Computed values

fluorite-type lanthanum dihydride
functional: PET-OMat-S (machine-learned potential)
atomic volume: 15.1 Å³ per atom
lab value: volume = 15.17 Å³/atom (diffraction)

rhombohedral elemental antimony (R3̄m, #166), -2.25% (101̄0) biaxial strain
functional: PET-MAD-S 1.6 (machine-learned potential)
strain energy per atom: 5.517 meV/atom
half-trace of the in-plane stress tensor (compression negative): -1.265 GPa

calcite (calcium carbonate), external pressure of 20 GPa
functional: DFT (LDA)
hole effective mass m_h* harmonically averaged over directions: 2.220 mₑ

ordered Ta₀.₄Nb₀.₆ (R3̄m, #166)
functional: DFT-PBEsol
formation enthalpy: -0.01 eV/atom